First-principles data

r²SCAN run on Au₃BaSi₂ in Pnma, #62 finished: ΔHf = -0.38 eV per atom
r²SCAN run on Sc5Ga2Sb in Cmcm finished: shear elastic modulus = 59 GPa, Young modulus = 141 GPa
HSE run on CuRbO in I4/mmm, #139 finished: calculated Eg^dir = 2.75 eV, calculated band gap including spin-orbit coupling = 2.73 eV
r²SCAN+rVV10 run on rutile MnO₂ finished: largest atomic magnetic moment = 2.38 μB, magnetization = 0.00 T, energy advantage of parallel spin alignment over the best alternative arrangement = -61.4 meV per magnetic atom [experiment: ordered moment 2.34 μB (for Mn)]
r²SCANh run on ZnMg₂Se₂S in P2₁, #4 finished: calculated Eg^dir = 3.71 eV, ρ = 3.53 g/cm³, E_compound − E_competing phases = 24 meV/atom
r²SCAN run on Ni₅LaSi₃ in Cmcm, #63, interstitial H atom (Hᵢ) finished: interstitial hydrogen binding energy = -0.05 eV, relaxation volume of one H interstitial = 2.4 Å3, Δμ_tot of the cell upon incorporation of a single H atom = 0.00 μB
r²SCAN+rVV10 run on SnSrO₂ in Pmmn, #59 finished: ΔHf = -2.19 eV per atom
r²SCAN run on InCuNi₂(100) surface in I4/mmm, #139, no spin finished: surface energy = 1.67 J/m^2
r²SCAN+rVV10 run on URbCl₆ in R3̄, #148 finished: calculated bandgap = 1.65 eV
a hydrogen-like model (on r²SCAN+rVV10's band mass) run on Al2BiP in I-42d, interstitial Na (remark: a hydrogen-like estimate) finished: depth of the donor charge transition level from the CBM = 0.03 eV, depth of the deepest CTL from the closest band edge = 0.03 eV
r²SCAN+rVV10 run on Ga₂La₂Si in Cmcm, #63 (remark: the magnetic order is undecided) finished: magnetization M = 0.10 Bohr magnetons per atom
r²SCAN run on Zn₁₂Mg₃SrS₁₆ in I4̄3m, #217 finished: magnetization M = 0.00 Bohr magnetons per atom
HSE run on Sc17Mo3ReO36 in P1 finished: calculated bandgap = 1.72 eV
r²SCAN run on MnLi₂N₂ in Ibam, #72 finished: ΔHf = -0.64 eV per atom
r²SCAN run on Hf₁₁N₁₂ in P1̄, #2 finished: elongation of the equilibrium crystal shape = 1.03, Wulff shape flatness = 1.11, proportion of the equilibrium particle surface occupied by the dominant facet type = 36 %, mean surface energy of the equilibrium morphology = 1.638 J/m^2, nanoparticle formation energy (size 5 nm) = -1.766 eV per atom, Wulff crystal sphericity = 0.82
r²SCAN run on Zn₄OS₃ in P4̄3m, #215, neutral vacancy on the Zn sublattice (V_Zn) finished: vacancy-induced Δμ_tot = 0.00 μB
r²SCAN run on GaCsO₂ in I4̄2d, #122 finished: magnetization M = 0.00 Bohr magnetons per atom
the study of adsorption in HSE06 (starting from r²SCAN+rVV10's structures) run on SnMgCu₂S₄(001) surface in I4̄2m, #121 finished: HSE06 ΔE_ads(H) = 1.05 eV
r²SCAN run on PtNiSi in Pnma, #62 finished: calculated bandgap = 0.00 eV [experiment: PtNiSi (P-62m): band gap 0 eV (metallic, no gap)]
r²SCAN+U run on WVBaO₆ in C2/c, #15 (remark: the magnetic order is undecided) finished: magnetization M = 0.11 Bohr magnetons per atom
r²SCAN run on AlPtDy(101) surface in Pnma, #62, slab: large finished: DFT-r2SCAN adsorption energy of atomic hydrogen = -0.692 eV, r2SCAN Ead(CO) = -1.58 eV, difference in adsorption energy (H minus CO) at the r2SCAN level = 0.89 eV
r²SCAN run on Mn₆BP in C2, #5 finished: V/N = 11.6 A^3/atom
r²SCAN run on InSc in P4/mmm, #123 finished: elongation of the equilibrium crystal shape = 1.21, Wulff shape flatness = 1, proportion of the equilibrium particle surface occupied by the dominant facet type = 49 %, mean surface energy of the equilibrium morphology = 1.146 J/m^2, nanoparticle formation energy (size 5 nm) = -0.352 eV per atom, Wulff crystal sphericity = 0.94
r²SCAN run on Y5Ge6 in Cmmm, (010) surface finished: r2SCAN E_ads(N₂, molecular) = -0.76 eV
r²SCAN+rVV10 run on ZnCN₂ in I4̄2d, #122 finished: ρ = 3.42 g/cm³, E_compound − E_competing phases = -122 meV/atom, cohesion energy = 4.90 eV per atom
r²SCAN run on Nb₄N₅ in I4/m, #87, interstitial P atom (Pᵢ) (remark: with one Nb atom pushed out of its site) finished: relaxation volume of one P interstitial = 6.5 Å3
r²SCAN run on α-MgCl2 in R-3m, no spin finished: V/N = 23.3 A^3/atom [experiment: MgCl2 (R-3m): volume 21.88 Å³/atom (diffraction)]
r²SCAN+rVV10 run on SnPO₃F(010) surface in P2₁/c, #14 finished: ionization potential (IP) = 6.72 eV
G0W0 from r²SCAN, with the vacuum from r²SCAN run on AlSc₃O₆(111) surface in Ia3̄, #206 finished: ionisation potential of the most stable crystal face from one-shot GW = 7.95 eV, depth of the G0W0 conduction band minimum below the vacuum level at the most stable surface = 2.34 eV
r²SCAN run on A15 GaMo₃ finished: energy cost of the most favourable interchange of two atoms of different species = 2.64 eV
r²SCAN run on CuTaSi in Pnma, #62 finished: B0 = 207 GPa
r²SCAN run on Ni₂₁Ti₂B₆ in Fm3̄m, #225 finished: V/N = 9.7 A^3/atom